SevenNet-0 (machine-learned potential) predicts that YInTa2O8 (P2) has a formation energy of -2.84 eV per atom.
TM predicts that tetragonal TiV2Ge2 (#127) (remark: doubtful: it includes the strain energy of another functional's geometry) has a formation energy of -0.53 eV per atom.
SevenNet-l3i5 (machine-learned potential) predicts that Pb4CdS4Te (I4/m) has a formation energy of -0.49 eV per atom.
PET-OMat-S (machine-learned potential) predicts that monoclinic Ti4MnSe8 (#12) has a formation energy of -1.06 eV per atom.
r2SCAN predicts that Cs4Ge2Cl4IBr3 (Amm2) has a formation energy of -1.61 eV per atom.
r2SCAN gives cubic TlPbBr3 (#221) a formation energy of -1.04 eV per atom.
r2SCAN predicts that PuGa2 (P6/mmm) has a formation energy of -0.59 eV per atom. In the lab, it shows a formation enthalpy of -189.9 kJ/mol (solution calorimetry).
r2SCAN predicts that MgCrGaO4 (Imma) (remark: not the ground state) has a formation energy of -2.54 eV per atom.
PBEsol gives Ce2PdPt5Al4 (Cmmm) a formation energy of -0.97 eV per atom.
HSE06 gives orthorhombic copper germanium telluride (#44) (remark: doubtful: it includes the strain energy of another functional's geometry) a formation energy of -0.19 eV per atom. Experiment gives Cu2GeTe3 (phase not stated) a formation enthalpy of -92 kJ/mol (298 K, EMF).
OFR2 predicts that tetragonal Rb2TeAt6 (#87) (remark: doubtful: it includes the strain energy of another functional's geometry) has a formation energy of -0.90 eV per atom.
PET-OMat-S (machine-learned potential) predicts that rhombohedral Sr4Se3 (#166) has a formation energy of -1.72 eV per atom.
PBEsol gives monoclinic KInS2 (#5) a formation energy of -0.87 eV per atom.
vdW-DF-C09 gives tetragonal Ti4CrMoPt2 (#123) (remark: doubtful: it includes the strain energy of another functional's geometry) a formation energy of -0.59 eV per atom.
vdW-DF2 gives tetragonal MnFe2Pt2Co5 (#99) (remark: doubtful: it includes the strain energy of another functional's geometry) a formation energy of 0.05 eV per atom.
optB88-vdW predicts that orthorhombic TiNi4Zn2Ge (#71) (remark: doubtful: it includes the strain energy of another functional's geometry) has a formation energy of -0.30 eV per atom.
HSE06 predicts that Mo2Ga2C (P63/mmc) (remark: doubtful: it includes the strain energy of another functional's geometry) has a formation energy of -0.18 eV per atom.
r2SCAN gives trigonal VNb2Si2C5 (#156) a formation energy of -0.01 eV per atom.
LDA predicts that tetragonal Mn2NiGaN (#123) (remark: doubtful: it includes the strain energy of another functional's geometry) has a formation energy of -0.39 eV per atom.
AM05 gives rhombohedral Ge4S2SeTe (#160) (remark: doubtful: it includes the strain energy of another functional's geometry) a formation energy of -0.22 eV per atom.
RPA@PBEsol gives tetragonal Na2FeH4 (#139) (remark: doubtful: it includes the strain energy of another functional's geometry) a formation energy of -0.08 eV per atom.
LDA predicts that cubic LuN2 (#225) has a formation energy of -0.09 eV per atom.
HSE06 gives trigonal MoTiSiC3 (#156) a formation energy of 0.12 eV per atom.
LDA predicts that triclinic HgAlBr4 (#2) (remark: doubtful: it includes the strain energy of another functional's geometry) has a formation energy of -1.15 eV per atom.